Computed values

Crystal & Symmetry & Case & Functional & Remark & Result & measured \\
\hline
PbTeI6 & P312 & - & rev-vdW-DF2 & - & calculated band gap E$_g$ 1.28 eV & - \\
LiBaYO$_3$ & Cmcm & temperature: 300 & Boltzmann equation in r²SCAN+rVV10 & - & directionally averaged lattice thermal conductivity κ$_L$ at 300 K from the r2SCAN phonon BTE 4.54 W/m·K; fraction of the phonon thermal conductivity carried by interband tunneling at 300 K (r2SCAN BTE) 7 % & - \\
LuCo$_4$B$_4$ & P4$_2$/n & - & r²SCAN & - & ΔE$_f$ -0.44 eV atom⁻¹ & - \\
Bi$_3$GaSe$_6$ & C2 & - & r²SCAN+rVV10 & - & calculated density 6.79 g/cm³; cohesion energy 3.14 eV atom⁻¹ & - \\
Sr$_3$Mg$_2$Au$_2$Te$_2$ & R$\bar{3}$m & - & r²SCAN+rVV10 & - & width of the photon-energy range with indefinite permittivity 0.19 eV; CIE 1976 a,b chroma 10; CIE L* 74; a* -5; b* 9; smallest principal plasma frequency ħω_p 0.21 eV & - \\
AgNbCl$_6$ & R$\bar{3}$ & - & r²SCAN+rVV10 & - & net magnetic moment μ 0.00 μB/atom & - \\
RbIO3 & Cc & - & r²SCAN & - & average volume per atom 19.9 A^3/atom & RbIO3 (Pm-3m): volume = 18.47 Å³/atom (diffraction) \\
KPt$_2$Cu$_2$Sb$_2$ & R$\bar{3}$m & - & r²SCAN & - & calculated band gap E$_g$ 0.00 eV & - \\
Dy3BiGe3S12 & R3c & temperature: 300 & r²SCAN & - & highest principal lattice thermal conductivity (LTC) at 300 K from an r2SCAN phonon BTE calculation 0.58 W/m·K; average LTC at 300 K excluding isotope scattering, from r2SCAN Boltzmann transport calculations 0.43 W/m·K; r2SCAN BTE 4ph share of heat-carrying phonon scattering at T = 300 K 12 %; Λ$_{50}$ at 300 K (phonon BTE, r2SCAN) 2.6 nm & - \\
InAlTe$_3$ & Cc & - & r²SCAN & without LO-TO splitting & top zone-centre optical mode 336 cm-1 & - \\
LaRh & P2$_1$3 & - & r²SCAN+rVV10 & - & net magnetic moment μ 0.00 μB/atom & - \\
LiCuAl & P3m1 & - & r²SCAN & - & ΔE$_f$ -0.22 eV atom⁻¹ & - \\